Calculated properties

In4AlP5 [Imm2, orthorhombic], -2.4% equibiaxial strain in (100) by HSE06@PBE => theoretical band gap 1.64 eV; vs measured: Al0.2In0.8P (P63mc): band gap 1.8 eV (nanostructure, 300 K, broad cathodoluminescence peak assigned to the shell)
beta-tin silicon by LAK => theoretical band gap 0.00 eV; vs measured: Si (crystalline, Fd-3m): band gap 1.1 eV